Calculated properties

We ran SevenNet-0 (machine-learned potential) on monoclinic NbAsP (space group C2/m, monoclinic) and found that its bulk modulus is 120 GPa. We ran LDA on tetragonal Zr₂Zn (space group I4/mmm, tetragonal) and found that its formation energy is -0.2 eV/atom. We ran MACE-MPA-0 (machine-learned potential) on tetragonal Ni₂Ag₂SnSb (space group P4mm, tetragonal) and found that its formation energy is 0.0 eV/atom. When orthorhombic ScSn₂TaO₆ (space group Amm2, orthorhombic) is calculated with r²SCAN, the lowest optical phonon at the zone centre (negative if imaginary) is 67.02 cm⁻¹. When orthorhombic YGa₃N₄ (space group Pmm2, orthorhombic) is calculated with r²SCAN+D3(BJ), the lowest optical phonon at the zone centre (negative if imaginary) is 113.0 cm⁻¹, the mean electronic relative permittivity is 6.095 and the long-wavelength refractive index (mean over directions) is 2.469. When monoclinic Rb₂ThPbSeS₃ (space group Pm, monoclinic) (on the lattice of K2ThPbSeS3) is calculated with r²SCAN, the static dielectric constant is 16. We ran LDA on tetragonal Mg₂PdNi (space group P4/mmm, tetragonal) (remark: doubtful) and found that its mean Fermi velocity is 6.587 10⁵ m/s. When Al8NP7 (space group P-4m2) (at 1.5 GPa) is calculated with GFN1-xTB (tight binding), the volume is 20 Å³/atom. When orthorhombic CdSb₂ (space group Pna2₁, orthorhombic) is calculated with PET-OMAD-S (machine-learned potential), the lowest optical phonon at the zone centre (negative if imaginary) is 12.11 cm⁻¹. We ran r²SCAN on In2O3 (space group Pbcn) (+1.5% biaxial strain in the (001) plane) and found that its lattice constant a is 8.094 Å, its lattice constant b is 5.599 Å, its lattice constant c is 5.538 Å, its density is 7.348 g/cm³, its mean distance to the nearest neighbour is 2.149 Å and its shortest distance from O to its first shell of neighbours is 2.135 Å. Measurements on In2O3 (Pbcn) find a = 7.929, b = 5.482, c = 5.59 Å (powder, on the paper's own axes). Measurements on unstrained In2O3 (bcc, Ia-3) find a density of 7.18 g/cm³. We ran GGA-PBEsol on FrCsAgAlCl6 (space group F-43m) and found that its static dielectric constant is 9. We ran LDA on tetragonal Sr₂Mn₂OSe₂F₂ (space group I4/mmm, tetragonal) (at 12 GPa) and found that its theoretical band gap is 0.0 eV.